Calculated properties

CrVO4-type iron vanadate; r²SCAN+U; maximum local moment m_max: 3.99 Bohr magnetons; saturation magnetization: 0.00 T; E(lowest non-FM order) − E(FM): -23 meV per magnetic atom; vs observed: FeVO4 (P-1): ordered moment = 4.51 μB (for Fe, the largest of three sites, along the ellipse's major axis, at 2 K, by neutron diffraction)
NiWN2 (P63/mmc, #194); DFT (r2SCAN); maximum local moment m_max: 1.37 Bohr magnetons; saturation magnetization: 0.00 T; abs((N_↑ − N_↓)/(N_↑ + N_↓)) at EF: 0.00 %; E(lowest non-FM order) − E(FM): -93 meV per magnetic atom
PaMn2 (Cmcm); DFT (r2SCAN); maximum local moment m_max: 3.30 Bohr magnetons; saturation magnetization: 0.47 T; abs((N_↑ − N_↓)/(N_↑ + N_↓)) at EF: 38 %
NaBa8Cu3(AsO4)7(SO4) (Pm, #6); r²SCAN+U (remark: the magnetic order is undecided); maximum local moment m_max: 0.71 Bohr magnetons; saturation magnetization: 0.01 T; E(lowest non-FM order) − E(FM): -6 meV per magnetic atom
Ag8Ru8O27 (P-4m2); DFT (r2SCAN); maximum local moment m_max: 1.14 Bohr magnetons; saturation magnetization: 0.00 T; abs((N_↑ − N_↓)/(N_↑ + N_↓)) at EF: 0.00 %; E(lowest non-FM order) − E(FM): -23 meV per magnetic atom
PbFe7(SO4)8(OH)7·H2O (P1, #1); r²SCAN+U+rVV10; maximum local moment m_max: 4.04 Bohr magnetons; saturation magnetization: 0.08 T; E(lowest non-FM order) − E(FM): -48 meV per magnetic atom
Ag3BiCu3O8 (R-3m, #166); DFT (r2SCAN); maximum local moment m_max: 0.26 Bohr magnetons; saturation magnetization: 0.04 T; abs((N_↑ − N_↓)/(N_↑ + N_↓)) at EF: 77 %; E(lowest non-FM order) − E(FM): 9 meV per magnetic atom
YNiGe (P63/mmc); DFT (r2SCAN); maximum local moment m_max: 0.23 Bohr magnetons; saturation magnetization: 0.08 T; abs((N_↑ − N_↓)/(N_↑ + N_↓)) at EF: 19 %; E(lowest non-FM order) − E(FM): 9 meV per magnetic atom
FeGa2 (P4/mmm, #123); DFT (r2SCAN); maximum local moment m_max: 2.32 Bohr magnetons; saturation magnetization: 0.00 T; abs((N_↑ − N_↓)/(N_↑ + N_↓)) at EF: 0.00 %; E(lowest non-FM order) − E(FM): -81 meV per magnetic atom
Tb2Fe2NiSi5 (Ibam); DFT (r2SCAN) (remark: 4f moments left out); maximum local moment m_max: 1.49 Bohr magnetons; saturation magnetization: 0.00 T; abs((N_↑ − N_↓)/(N_↑ + N_↓)) at EF: 0.00 %; E(lowest non-FM order) − E(FM): -45 meV per magnetic atom
Cs7Pd12S16 (Pmm2, #25); DFT (r2SCAN) (remark: the magnetic order is undecided); maximum local moment m_max: 0.07 Bohr magnetons; saturation magnetization: 0.01 T; abs((N_↑ − N_↓)/(N_↑ + N_↓)) at EF: 59 %
NiAs2O4 (P42/mbc, #135); DFT (r2SCAN); maximum local moment m_max: 1.64 Bohr magnetons; saturation magnetization: 0.00 T; E(lowest non-FM order) − E(FM): -12 meV per magnetic atom